Calculated properties

crystal & space group & system & theory & result & experiment \\
\hline
In3GaN2As2 & Pmm2 & - & PET-MAD-S 1.6 (machine-learned potential) & volume 20 Å³/atom & - \\
Ba2O6ScSr & Fm-3m & - & GGA-PBEsol & formation energy from the elements -2.3 eV per atom & - \\
C4H5N3O2 & P1 & under an applied pressure of 6 GPa & r2SCAN+D3(BJ) & volume 8 Å³/atom & C4H5N3O2 (P1) at ambient pressure: volume = 9.69 Å³/atom (105 K, diffraction) \\
As2BGaSi4 & I-4 & - & PET-MAD-S 1.6 (machine-learned potential) & bulk modulus K 88 GPa & - \\